DFT results

In experiments on FeGe (cubic B20, P213), the saturation moment per atom is 0.5 μB.
Q: What does optB86b-vdW give for hexagonal iron monogermanide [P6/mmm, #191]?
A: The net spin moment is 0.63 μB per atom.

Task: estimate the r2SCAN result for Co6NiPt [P4/mmm, #123] (SL with (m, n) = (2, 2)).
Answer: net spin moment 1.56 μB per atom

Q: What does PBEsol give for Ni3Pd3Cd2 [P-6m2] (1 + 1 superlattice)?
A: The net spin moment is 0.23 μB per atom.

Task: estimate the WC result for Li2MnCl4 [Cmmm, #65].
Answer: net spin moment 0.71 μB per atom

Task: estimate the optB88-vdW result for CoAgPtNiAl4 [Pmmm, #47] (SL with (m, n) = (1, 1)).
Answer: net spin moment 0.04 μB per atom

Q: What does AM05 give for Sc3Ru2Fe [P4/mmm, #123]?
A: The net spin moment is 0.25 μB per atom.

Task: estimate the PBEsol result for KErO2 [R-3m, #166].
Answer: net spin moment 0.75 μB per atom

Q: What does WC give for Li2MnBr2Cl2 [Cmmm, #65] (SL with (m, n) = (1, 1))?
A: The net spin moment is 0.71 μB per atom.

Q: What does mBEEF give for TaFe4Zn [F-43m]?
A: The net spin moment is 1.12 μB per atom.

Task: estimate the r²SCAN+rVV10 result for WCo4Pt [F-43m, #216].
Answer: net spin moment 1.05 μB per atom

Q: What does HSE06 give for YErPd2As2P2 [P4mm, #99] (SL with (m, n) = (1, 1))?
A: The net spin moment is 0.29 μB per atom.

Task: estimate the LDA result for MnFe [Pm-3m].
Answer: net spin moment 1.46 μB per atom

Task: estimate the WC result for CrTi2HfN4 [Cm, #8].
Answer: net spin moment 0.11 μB per atom

Q: What does HSE06 give for zircon dysprosium orthovanadate?
A: The net spin moment is 0.83 μB per atom.

Q: What does PBEsol give for BaCo3Pb2 [P6/mmm, #191] (remark: doubtful)?
A: The net spin moment is 0.14 μB per atom.

Task: estimate the GAM result for CrHfC2 [I41/amd].
Answer: net spin moment 0.45 μB per atom